Computed values

formula	space group	case	theory	remark	cell volume per atom [Å3/atom]	experiment
CoNi4Al5	P3m1	-1.2% biaxial strain in the (0001) plane	EAM (force field)	doubtful: it relaxed to a cell whose proportions differ from the given one's by over 8%	13	-
Rh3TiZr2	Immm	+1.5% strain applied along the [001] axis	PET-OMat-S (machine-learned potential)	-	17	-
CSe2	P4_2/mnm	-	optB86b-vdW	-	30	-
AgCu2MnSe4	Ama2	-	r2SCAN meta-GGA	-	22	-
Al2In6P3As5	R3m	-	PET-OMat-S (machine-learned potential)	-	27	-
Pb3Cd3LaCe	P-4m2	-1.2% (100) biaxial strain	SevenNet-0 (machine-learned potential)	-	28	-
Ag2HgSnSTe3	Cm	-1.6% biaxial strain in the (010) plane	OFR2	-	30	-
Ba2Mg4Ni2ZnCd	P4mm	-	HSEsol	-	24	-
TiMn2ZnO6	R3	-	DFT (PBEsol)	-	10	-
SnPbMg2Se4	Pmm2	-	GAM	-	27	-
chalcopyrite ZnGeAs2	I-42d	+2% (100) biaxial strain	SevenNet-0 (machine-learned potential)	-	24	unstrained ZnGeAs2 (I-42d): volume 22.40 Å³/atom (diffraction)
Y5HfN6	C2/m	-	HSE06 hybrid DFT	-	14	-
GaSb3S2Se2Te2	Cm	-	rev-vdW-DF2	-	27	-
PbSnSSe	P2/m	-	AM05	-	27	-
CaRu2BPb2	P4/mmm	-	PET-OMAD-S (machine-learned potential)	-	19	-
NiPtZr3Hf3	R3	-	HSE12s+SOC	-	20	-